According to r²SCAN, tetragonal Al2FeNi (No. 123) has an E_f of -0.43 eV atom⁻¹. Experimentally, AlFe0.5Ni0.5 (alloy, Pm-3m) has a formation enthalpy of -0.4612 eV/atom (high-temperature direct synthesis calorimetry).
According to GGA-PBE, triclinic CoH3O5Ti (No. 1) (compare: mixture) has a PBE band gap of 1.13 eV.
According to GGA-PBE, orthorhombic B3C5Sc2 (No. 26) has a ρ of 3.34 g/cm^3, an energy relative to competing phases of 23 meV atom⁻¹, a cohesive energy of 7.04 eV atom⁻¹ and an electronic DOS g(EF) of 0.19 per eV per atom.
At the r2SCAN+rVV10 level, triclinic FH2O2Y (No. 2) shows a net magnetization of 0.00 μB per atom.